Computed values

Within MACE-MPA-0 (machine-learned potential), Zr4GaSnN2 [P-6m2] is found to have a formation energy of -1.15 eV/atom.
monoclinic SbTeSe4 [P2/m] was studied in LDA, where its formation energy equals -0.08 eV/atom.
hexagonal InGeSb [P63mc] was studied in OFR2, where its formation energy equals 0.08 eV/atom.
Within PBEsol+D3, hexagonal Ba2Zn2SiGa [P-6m2] is found to have a formation energy of -0.32 eV/atom.
rhombohedral AlSe (aluminum selenide) [R3m] was studied in PET-OMAD-S (machine-learned potential) (remark: doubtful: it includes the strain energy of another functional's geometry), where its formation energy equals -0.66 eV/atom.
tetragonal Sr3CaZn2 intermetallic [P4/mmm] was studied in LDA, where its formation energy equals -0.11 eV/atom.
tetragonal MgY2Au intermetallic [P4/mmm] was studied in OFR2, where its formation energy equals -0.50 eV/atom.
Within r2SCAN+SOC, SrLaS2F [P4/nmm] is found to have a formation energy of -2.96 eV/atom.
gamma-GaSe [R3m] was studied in PET-OMAD-S+D3(BJ) (machine-learned potential), where its formation energy equals -0.52 eV/atom. Measurements on GaSe (phase not stated) find a formation enthalpy of -35 kcal/mol, or -0.759 eV/atom (298 K, combustion calorimetry).
rhombohedral YTa3Al8 intermetallic [R3m] was studied in r2SCAN+SOC, where its formation energy equals -0.29 eV/atom.
MgCu2HfTe4 [I-42m] was studied in HSE06, where its formation energy equals -0.59 eV/atom.
hexagonal NbIrP (niobium iridium phosphide) [P-62m] was studied in r2SCAN, where its formation energy equals -0.83 eV/atom.
Hf2WPt [Fm-3m] was studied in rMS-RPBEl, where its formation energy equals -0.52 eV/atom.
Ta2Pt3 [I4/mmm] was studied in SCAN+rVV10, where its formation energy equals -0.78 eV/atom.
tetragonal ScZrIn intermetallic [I4mm] was studied in r2SCAN+SOC, where its formation energy equals -0.37 eV/atom.
orthorhombic KLiO (potassium lithium oxide) [Cmce] was studied in HSE06, where its formation energy equals -1.43 eV/atom.
Within r2SCAN, tetragonal MgInBr2Cl [P4/mmm] is found to have a formation energy of -1.48 eV/atom.
Within HSE06, hexagonal RbICl2 [P63/mmc] is found to have a formation energy of -1.20 eV/atom. Experiment gives RbICl2 (Pnma) a formation enthalpy of -491.3 kJ/mol (powder, reaction calorimetry with aqueous silver nitrate).
tetragonal La2Cr2O3S2 [I4/mmm] was studied in HSE06 (remark: not the ground state), where its formation energy equals -2.46 eV/atom.
Cs2Na2OIBr [I4mm] was studied in PBEsol, where its formation energy equals -1.46 eV/atom.
Within HSE06, monoclinic Cs4AuLiAs2 (cesium gold lithium arsenide) [C2/m] (remark: doubtful: it includes the strain energy of another functional's geometry) is found to have a formation energy of -0.52 eV/atom.
cubic LiZrIrSn intermetallic [F-43m] was studied in PET-OMAD-S (machine-learned potential), where its formation energy equals -0.75 eV/atom.
Within BLYP, orthorhombic Na2CdI4 (sodium cadmium iodide) [Cmmm] (remark: doubtful: it includes the strain energy of another functional's geometry) is found to have a formation energy of -1.05 eV/atom.
tetragonal AgInGeS4 [I-4] was studied in PBEsol, where its formation energy equals -0.41 eV/atom.
Within HSE06, LaSi3 [Pmmn] is found to have a formation energy of -0.26 eV/atom.
trigonal Ga3AlN2P2 [P3m1] was studied in vdW-DF-C09 (remark: doubtful: it includes the strain energy of another functional's geometry), where its formation energy equals -0.40 eV/atom.
Within TM, hexagonal SrZn2Ag3 intermetallic [P6/mmm] (remark: doubtful: it includes the strain energy of another functional's geometry) is found to have a formation energy of -0.16 eV/atom.
rhombohedral SrAg2Al intermetallic [R3m] was studied in r2SCAN+SOC, where its formation energy equals -0.19 eV/atom.
cubic MgTiPtZn intermetallic [F-43m] was studied in WC, where its formation energy equals -0.58 eV/atom.
Within r2SCAN+D4, Cd5Se2Te3 [I-4m2] (remark: doubtful: it includes the strain energy of another functional's geometry) is found to have a formation energy of -0.60 eV/atom.
Within vdW-DF-cx, cubic Mo6AlGe (molybdenum aluminum germanide) [Pm-3] is found to have a formation energy of -0.22 eV/atom.
trigonal Co2AlGa2 intermetallic [P-3m1] was studied in PET-OMat-S (machine-learned potential), where its formation energy equals -0.32 eV/atom.